{"formula": "FeSi-type ruthenium monosilicide", "case": "uniaxially strained by +3% along [111]", "measured": "unstrained RuSi (P213): band gap = 0.26 eV (electrical transport)", "xc": "HSE06@PBE", "remark": "doubtful: the step to a band edge, which was taken from another method's bands, may not hold here", "calculated bandgap [eV]": 0.25}
{"formula": "monoclinic Al2 Ba3 O8 Ti1", "sg": "No. 8", "xc": "HSE06", "calculated bandgap [eV]": 3.89}
{"formula": "cubic Cr3 N4 Ti1", "sg": "No. 221", "xc": "SCAN", "calculated bandgap [eV]": 0.00}
{"formula": "magnesium metagermanate ilmenite", "case": "lattice parameters set to MgTiO3 values", "measured": "unstrained MgGeO3 (Pbca): optical gap = 5.68 eV (polycrystal, 295 K, diffuse reflectance)", "xc": "PBE", "calculated bandgap [eV]": 3.87}